Computed values

ordered PdIn0.5Ga0.5 (P4/mmm) | DFT-PBEsol | volume: 15.8 Å³/atom
AlFeHfIr (F-43m) | DFT-PBEsol | volume: 14.3 Å³/atom
beta-tin(IV) nitride (P6_3/m) | PET-MAD-S 1.6 (machine-learned potential) | volume: 16.8 Å³/atom
KLiRbTe4V (I-4) | SCAN+rVV10 | volume: 36.8 Å³/atom
α-SnS (Pnma), at 3 GPa | PET-OMAD-S (machine-learned potential) | volume: 21.8 Å³/atom; vs experiment: SnS (Pnma) at ambient pressure: volume 24.31 Å³/atom (diffraction)
Al2Ga2N3As (P3m1) | DFT-PBEsol | volume: 13.4 Å³/atom
CrPt4V (Pmmm) | DFT-r2SCAN (remark: doubtful) | volume: 14.6 Å³/atom
AgHf2In (P4/mmm) | r²SCAN-L | volume: 20.4 Å³/atom